[BEEF-vdW] PbSe in P63mc (remark: doubtful: it relaxed to a cell whose proportions differ from the given one's by over 8%): incompressibility = 12 GPa [measured: PbSe (Fm-3m): bulk modulus 54.1 GPa]
[DFT (r2SCAN)] HfTi3N2 in P4mm, +1.5% uniaxial strain along [001]: volume per atom = 13.1 A^3/atom
[DFT-PBEsol] Bi2GeO5 in Cmc2_1, no. 36, +2% biaxial strain in the (100) plane: electron effective mass = 0.44 m₀
[DFT-PBEsol] Sr2SnH8 in C2/m, no. 12: median ħω of optical transitions = 5.816 eV
[hybrid DFT (HSE06)] HfNb2CrC4 in C2/m, no. 12: calculated bandgap = 0.00 eV
[DFT (LDA)] HfIr7 in Fm-3m, no. 225: ΔHf = -0.37 eV/atom
[DFT (r2SCAN)] Zr2TiMoN4 in P2/m: volume per atom = 10.9 A^3/atom
[EAM (force field)] Ni2AgCu5 in C2/m, no. 12, +2% biaxial strain in the (010) plane: volume per atom = 12.7 A^3/atom
[hybrid DFT (HSE06)] RbPbCl3 in I4/mcm, no. 140: calculated minimum vertical band gap = 3.164 eV, total energy with respect to the R-3c structure = 1.09 meV/atom
[r2SCAN+SOC] Mg5Zn in Amm2, no. 38: ΔHf = 0.01 eV/atom
[DFT-PBEsol] SrCrS2 in P4/nmm, no. 129: volume per atom = 21.5 A^3/atom
[PBEsol+DMFT] WVS4 in Cmm2, no. 35: largest local d moment surviving at long times in the paramagnet = 0.281 μ_B, maximum equal-time d-shell moment = 1.798 μ_B, quasi-particle mass in units of the bare band mass = 1.207
[DFT-PBEsol] HfMnRhCu in P-42m: volume per atom = 14.7 A^3/atom
[EAM (force field)] Ti3Co5Al4 in Pmm2, no. 25, +3% biaxial strain in the (010) plane (remark: doubtful: it relaxed to a cell whose proportions differ from the given one's by over 8%): volume per atom = 15.0 A^3/atom
[PET-MAD-S 1.6+D3(BJ) (machine-learned potential)] C4H10Cl2N10Zn in C2/c, no. 15, +1.2% biaxial strain in the (001) plane: strain energy per atom = 0.227 meV/atom, mean in-plane stress σ∥ (positive = tensile) = 0.291 GPa
[BEEF-vdW] Pt2SnSi2 in P6_3/mmc, no. 194: ΔHf = -0.46 eV/atom
[PET-OMat-S (machine-learned potential)] PdCoAuIn in Pmmm, no. 47: volume per atom = 16.1 A^3/atom
[rSCAN] MgBeZn3Se5 in Imm2, no. 44 (remark: doubtful: it includes the strain energy of another functional's geometry): ΔHf = -0.96 eV/atom
[PET-OMat-S (machine-learned potential)] CrFe3 in Pm-3n, no. 223: ΔHf = 0.06 eV/atom
[DFT-PBEsol] Cs4AsI in R-3m, no. 166: near-Fermi-level density of states (DOS, window half-width ≈ 0.4 eV) = 0.590 states/eV per atom
[PBEsol+DMFT] Ru2O2BrF3 in C2, no. 5: largest local d moment surviving at long times in the paramagnet = 0.164 μ_B, maximum equal-time d-shell moment = 1.450 μ_B, quasi-particle mass in units of the bare band mass = 1.233
[DFT-PBEsol] TlAu2BiCl6 in R-3, no. 148 (remark: doubtful: it relaxed to a cell whose proportions differ from the given one's by over 8%): direction-averaged hole mass mh (harmonic mean) = 1.535 m₀
[DFT (r2SCAN)] NbZrInC in P-3m1: incompressibility = 146 GPa
[BLYP] CsAgCdTe2 in I-4m2, no. 119: ΔHf = -0.70 eV/atom